Computed values

* Li3ZnAlS4 in P21: r²SCANh computed least direct gap 4.81 eV, density 2.41 g/cm³, energy above competing phases 38 meV/atom
* RuRbF6 in R-3m, No. 166: DFT-r2SCAN density 3.84 g/cm³, energy above competing phases -178 meV/atom, cohesive energy 3.93 eV/atom
* In6AuAg2 in I4/mmm, No. 139: DFT-r2SCAN net magnetic moment 0.00 μB per atom
* MnNiTl2Cl6 in P4/mmm, No. 123: r²SCAN+U density 5.09 g/cm³, energy above competing phases 26 meV/atom
* ZrRu2Ge in Fm-3m, No. 225: DFT-PBE net magnetic moment 0.00 μB per atom
* V2Na7F11 in C2/m, No. 12: r²SCAN+U volume 13.3 Å³ per atom
* Cd2Sb3Br in C2/c: r²SCAN+rVV10 formation energy -0.28 eV per atom
* TiNb in Cmmm: DFT-r2SCAN largest atomic moment 0.81 μB, magnetisation 0.37 T, size of the spin polarisation at Fermi level 19 %, lead of parallel spins over the best other order 7 meV per magnetic atom
* Tl2SbBr5 in P21, No. 4: DFT-PBE formation energy -0.75 eV per atom
* TiGdSi2 in Pmn21, No. 31: DFT-PBE bulk modulus 106 GPa
* LaSb2O5N in Cm: DFT-HSE06 computed band gap 3.83 eV
* MnCoP in Pnma: DFT-PBE formation energy -0.63 eV per atom
* Cu3LuS3 in R-3, No. 148: DFT-PBE formation energy -0.82 eV per atom
* Ta3Ca2Li2O10 in I4/mmm, No. 139: DFT-r2SCAN volume 12.0 Å³ per atom [experiment: volume 11.85 Å³/atom (diffraction)]
* GeAsH in P213, No. 198: r²SCAN+rVV10 formation energy 0.06 eV per atom
* SrRaAt4 in P21/m, No. 11: the RPA on the volume (on PBEsol's orbitals) volume by the RPA 44.30 Å³ per atom
* CrCl2 in Pnnm, No. 58: DFT-PBE computed band gap 1.32 eV
* Ga2TeS2 in I41md: DD-r²SCANH with spin-orbit coupling computed band gap 3.29 eV
* RuWB in Pnma, No. 62, without spin polarization: DFT-r2SCAN bulk modulus 320 GPa
* BiCs4Br3 in C2/m, No. 12: r²SCAN+rVV10 formation energy -1.64 eV per atom
* NbI5 in P63/mmc, No. 194: optB86b-vdW density 4.32 g/cm³, energy above competing phases 98 meV/atom [experiment: NbI5 (monoclinic, P21/c): density 5.11 g/cm³]
* TaAuCl7 in C2, No. 5, without spin polarization: r²SCAN+D4 formation energy -1.22 eV per atom
* La3SbO3F3 in R3m, No. 160: the learned potential PET-MAD, at its own relaxed structure and not DFT's volume in a learned potential, at its own relaxed structure 18.31 Å³ per atom, formation energy in a learned potential, at its own relaxed structures -3.721 eV per atom, energy above rivals in a learned potential, at its own relaxed structures 43 meV per atom
* VRh2Ge in Fm-3m, No. 225: DFT-r2SCAN density 9.81 g/cm³, cohesive energy 5.30 eV/atom, states at Fermi level 0.378 per eV per atom